Computed values

Sc4YBN6 [P3m1] / GGA-PBEsol / average volume per atom 13.5 Å³/atom
ordered PbS0.6Te0.4 [R-3m], -0.8% biaxial strain in the (0001) plane / GGA-PBEsol / average volume per atom 28.4 Å³/atom
CuC5N3H4S [P21], +1% biaxial strain in the (001) plane / PET-MAD-S 1.6+D3(BJ) (machine-learned potential) / average volume per atom 11.5 Å³/atom; vs experiment: unstrained CuC5N3H4S (P21): volume 12.08 Å³/atom (293 K, diffraction)
ordered Cs0.5Rb0.5GeCl3 [Pm], +1.6% uniaxial strain along [100] / SevenNet-0 (machine-learned potential) / average volume per atom 35.8 Å³/atom
GaAlO3 [Cm], -0.8% uniaxial strain along [001] / GGA-PBEsol / average volume per atom 10.0 Å³/atom
Pb3Se2Te [C2/m], C2/m order / GFN1-xTB (tight binding) / average volume per atom 27.3 Å³/atom
Ba3Ti2SnO9 [Cmm2], +1.2% uniaxial strain along [010] / rigid-ion Morse (force field) (remark: doubtful) / average volume per atom 13.3 Å³/atom
YPtGa [P-62m] / GGA-PBEsol / average volume per atom 19.1 Å³/atom
MnFe [P4/mmm] / MEAM (force field) / average volume per atom 12.1 Å³/atom
Hf2GeO6 [I4/mmm], at 8 GPa / PET-OMat-S+D3(BJ) (machine-learned potential) / average volume per atom 10.0 Å³/atom
K4BePAs [R3m] / GGA-PBE / average volume per atom 33.9 Å³/atom
CrCoBr4 [Cmmm], at 2 GPa / SevenNet-l3i5 (machine-learned potential) / average volume per atom 23.9 Å³/atom
wurtzite BAs [P63mc] / GGA-PBEsol / average volume per atom 13.6 Å³/atom; vs experiment: BAs (F-43m): volume 13.63 Å³/atom (diffraction)
ordered Ge1.5Si1.5N4 [Pm] / GGA-PBEsol / average volume per atom 11.4 Å³/atom
SnNb2CGe2 [I-4m2] / GGA-PBEsol (remark: doubtful: it relaxed to a cell whose proportions differ from the given one's by over 8%) / average volume per atom 19.6 Å³/atom
Ti4O5 [I4/m], at 6 GPa / GGA-PBE / average volume per atom 9.9 Å³/atom
Sb2S3 [R-3m] / SevenNet-0+D3(BJ) (machine-learned potential) / average volume per atom 23.6 Å³/atom; vs experiment: Sb2S3 (Pnma): volume 24.30 Å³/atom (diffraction)
Cu2PbNP [P4/mmm], at 4 GPa / WC / average volume per atom 15.1 Å³/atom
ordered Cd0.5Hg0.5Te [P3m1] / PET-MAD-S 1.6 (machine-learned potential) / average volume per atom 35.4 Å³/atom
Y3Si6N11 [P4bm] / GGA-PBEsol / average volume per atom 11.9 Å³/atom
VNbCN [P-6m2] / PET-OMAD-S (machine-learned potential) / average volume per atom 11.4 Å³/atom
CoNiGeSi [Pmm2], +2.4% biaxial strain in the (010) plane / PET-OMat-S (machine-learned potential) (remark: doubtful: it relaxed to a cell whose proportions differ from the given one's by over 8%) / average volume per atom 12.4 Å³/atom
Ni7Al2Pb2 [P-6m2] / AM05 / average volume per atom 13.5 Å³/atom
InScO3 [P3m1], +1.2% biaxial strain in the (11-20) plane / GGA-PBEsol / average volume per atom 11.8 Å³/atom
K2AgSbCl6 [Fm-3m], at 1 GPa / GGA-PBEsol / average volume per atom 27.8 Å³/atom
ordered PtGe0.5Si0.5 [Pmma], +1% biaxial strain in the (001) plane / PET-OMAD-S (machine-learned potential) / average volume per atom 15.3 Å³/atom
SnSiO4 [P21] / r²SCAN / average volume per atom 17.8 Å³/atom
β-Nb2N [P-31m] / GGA-PBEsol / average volume per atom 13.2 Å³/atom
Sr2CdGaBi4 [I-4m2] / GGA-PBE / average volume per atom 31.2 Å³/atom
Hf3Zr4In [Pmm2] / GGA-PBE / average volume per atom 22.8 Å³/atom
Ti4CrC5 [R-3m], -1% biaxial strain in the (0001) plane / GGA-PBE / average volume per atom 9.6 Å³/atom
ReMoO6 [P4/mmm], -2% biaxial strain in the (001) plane / r²SCAN / average volume per atom 12.9 Å³/atom